DFT results

formula; space group; case; observed; theory; result
TaSi5C6; P31m; -; -; PET-OMat-S (machine-learned potential); lowest optical phonon at the zone centre (negative if imaginary) 177.5 cm⁻¹
LiScSTe; Pmm2; -2% biaxial strain in the (001) plane; -; PBEsol; "longest distance from S to its first shell of neighbours 2.444 Å; strain normal to the (001) plane 1.876 %"
B2 YAu; Pm-3m; cell parameters taken from YZn; -; r2SCAN; "density of states within about 0.2 eV of the Fermi level 0.521 states/eV per atom; mean Fermi velocity 6.844 10⁵ m/s"
hexagonal tungsten disilicide; P6_222; -; WSi2 (I4/mmm): volume 13.48 Å³/atom (diffraction); PBE; volume 13.6 Å³ per atom